Lu$_2$VCrO$_6$ (P4/mmm) by PBEsol → N(E) within ~0.2 eV of E$_F$ 0.348 states/eV per atom, degree of spin polarisation around E$_F$ 29.15 %, maximum local spin moment 2.288 μB
NbW2Mo (Cmm2), -3% biaxial strain in the (010) plane by LDA (VWN) → N(E) within ~0.2 eV of E$_F$ 0.441 states/eV per atom, average v$_F$ 7.607 10⁵ m/s
fluorite-type CoSi2 (Fm-3m), at 1.5 GPa by r2SCAN → N(E) within ~0.2 eV of E$_F$ 0.318 states/eV per atom, average v$_F$ 7.957 10⁵ m/s, melting temperature 1924 K; vs experiment: CoSi2 (Fm-3m) at ambient pressure: melting point = 1599 K
Pd$_2$Ge (P6$_3$/mmc) by RPBE → N(E) within ~0.2 eV of E$_F$ 0.555 states/eV per atom
Fe$_3$GeS$_4$O (P$\bar{6}$m2) by PBE → N(E) within ~0.2 eV of E$_F$ 1.051 states/eV per atom, degree of spin polarisation around E$_F$ -46.70 %, maximum local spin moment 3.270 μB
PtPd$_3$Ge$_2$Si$_2$ (Pm), external pressure of 2 GPa by LAK → N(E) within ~0.2 eV of E$_F$ 0.227 states/eV per atom
ZrSnSe4, sheet, +4.8% uniaxial strain in its plane, at right angles to a shortest lattice vector by r2SCAN → N(E) within ~0.2 eV of E$_F$ 0.167 states/eV per atom
Cr (chromium metal) (Im$\bar{3}$m) by LAK → N(E) within ~0.2 eV of E$_F$ 0.568 states/eV per atom, average v$_F$ 5.500 10⁵ m/s, arithmetic mean of the Voigt and Reuss shear moduli 132.8 GPa, E$_{Hill}$ 340.6 GPa, C11 511.0 GPa, C12 136.9 GPa; vs experiment: shear modulus = 117 GPa (bcc), Young's modulus = 278.38 GPa (298 K, quasi-isotropic), C11 = 350 GPa (bcc), C12 = 67.8 GPa (bcc, single crystal, 298 K)
Cr2Mn2C (P4/mmm) by r2SCAN → N(E) within ~0.2 eV of E$_F$ 1.081 states/eV per atom
Fe$_2$Co$_3$Ni$_3$ (P$\bar{4}$m2), (001) in-plane biaxial strain of -1% by PBE → N(E) within ~0.2 eV of E$_F$ 0.797 states/eV per atom, degree of spin polarisation around E$_F$ -58.03 %, maximum local spin moment 2.748 μB, energy relative to the unstrained structure 1.946 meV/atom, average in-plane stress (tensile positive) -2.559 GPa
Nb$_3$Sb (Pm$\bar{3}$n), (111) in-plane biaxial strain of -2% by r2SCAN+rVV10 → N(E) within ~0.2 eV of E$_F$ 0.479 states/eV per atom
Pd$_2$Au$_3$Cu$_2$Si$_3$ (P2/m), ε_[010] = +0.8%, uniaxial by PBE (remark: doubtful: the k-mesh, or the interpolation on it, may be too coarse) → N(E) within ~0.2 eV of E$_F$ 0.312 states/eV per atom